Calculated properties

formula & symmetry & case & theory & volume [Å³/atom] & experiment \\
\hline
tetragonal TiCo$_2$Al & P4/mmm & -4.5% uniaxial strain along [001] & PBEsol & 11.7 & - \\
InS & I4/mcm & +2.25% uniaxial strain along [110] & PET-OMat-S (machine-learned potential) & 26.6 & unstrained InS (Pnnm): volume 23.29 Å³/atom (diffraction) \\
Mg3HgF8 & Pmmm & - & PBE & 13.1 & - \\
cubic SrH$_2$ & Fm-3m & - & MACE-MPA-0 (machine-learned potential) & 16.8 & SrH2 (Pnma): volume 14.93 Å³/atom (293 K, diffraction) \\